Sr3SbAs2 [P-62m, No. 189] was studied in derived from HSE06, and from the study of doping limits (r2SCAN+rVV10, against HSE06's band edges), where its energy span from the hole-doping limit to the electron-doping limit equals 0.57 eV.
YInSe3 [R3m] was studied in optB86b-vdW, where its cell volume per atom equals 28.6 A^3/atom.
Within r2SCAN+rVV10, a (001)-oriented surface of La4Pb2Bi [I-42d, No. 122] is found to have an E_surf of 0.98 J m-2.
Ruddlesden–Popper Ba3Zr2O7 was studied in hybrid DFT (HSE06), where its magnetic moment per atom equals 0.00 μB per atom.
Within r2SCAN+U, V2O3 [Ibca, No. 73] is found to have an E_f of -2.52 eV per atom. Experiment gives V2O3 (R-3c) a formation enthalpy of -1219 kJ/mol (298 K).
Within r2SCAN+rVV10, GeSb4Se4 [P-3m1, No. 164] is found to have a magnetic moment per atom of 0.00 μB per atom.
Within r2SCAN+rVV10, a (10-17)-oriented surface of Na2BrCl [R-3m, No. 166] is found to have an E_surf of 0.37 J m-2.
Within r2SCAN+U, a (021)-oriented surface of LiMnVO4 [Cmcm, No. 63] is found to have an E_surf of 0.74 J m-2.
Li2IrGa [F-43m, No. 216] was studied in DFT (r2SCAN), where its cell volume per atom equals 13.1 A^3/atom. Experimentally, Li2IrGa (Fm-3m) has a volume of 13.77 Å³/atom (diffraction).
Within DFT (r2SCAN), SrIrP [P2_13, No. 198] is found to have a magnetic moment per atom of 0.00 μB per atom.
Within the study of doping limits (r2SCAN, against HSE06's band edges), La2ZnO4 [Pnma, No. 62] is found to have an n-type doping limit below the CBM of 0.87 eV, an E_F − E_V at the p-type doping limit of 1.16 eV and a lower of the n-type and p-type doping limits of 0.87 eV.
Within DFT (r2SCAN), Hf2ZrNi4Si4 [Immm] is found to have a cell volume per atom of 13.9 A^3/atom.
Within DFT (r2SCAN), a (101)-oriented surface of Zn2Si2As3P [C2, No. 5] is found to have an E_surf of 0.85 J m-2.
Within r2SCAN with spin-orbit coupling, ΔSCF, Mg2Ge3O8 [C2/m, No. 12] is found to have a Sb³⁺ Stokes shift of 1.27 eV.
Within DFT (r2SCAN), Ba3LaMn2O8 [Amm2, No. 38] is found to have a shear modulus μ of 58 GPa and an E of 150 GPa.
TlLuTe2 [R-3m] (start: r²SCAN) was studied in GW (G₀W₀@r2SCAN), where its calculated bandgap equals 1.39 eV.
Zn4O(AsO4)2 [P2_1/c, No. 14] was studied in r2SCAN+rVV10, where its shear modulus μ equals 41 GPa and its E equals 107 GPa.
Within G₀W₀@r2SCAN, BeO [F-43m] is found to have a calculated direct–fundamental quasiparticle gap difference (G₀W₀, electron–hole interaction neglected) of 0.95 eV.
Ba8La15TiO32 [C2/m, No. 12] was studied in hybrid DFT (HSE06), where its E_f equals -3.22 eV per atom.
Within HSE06+D3, Ge2TeSe [R-3m, No. 166] is found to have a calculated minimum direct energy gap of 0.32 eV, a calculated E_gap with SO coupling of 0.17 eV, a calculated density of 6.35 g/cm³ and an energy relative to competing phases of 43 meV/atom.
Within DFT (r2SCAN), monoclinic Co4Al13 [C2/m] is found to have a calculated density of 4.09 g/cm³, an energy relative to competing phases of 5 meV/atom, a crystal binding energy relative to isolated atoms of 4.20 eV per atom and a density of states at the Fermi level of 0.31 per eV per atom. In experiments on Co4Al13 (orthorhombic, Pmn21), the density is 3.966 g/cm³ (single crystal, X-ray).
BeP2 [C2/c] was studied in DD-RSH-CAM, where its calculated bandgap equals 1.58 eV.
Rb2CrO4 [Pnma] was studied in r2SCAN+rVV10, where its bulk elastic modulus equals 32 GPa.
Within DFT (r2SCAN), a (331)-oriented surface of MgCu2-type SrAl2 is found to have an electron work function of 2.86 eV.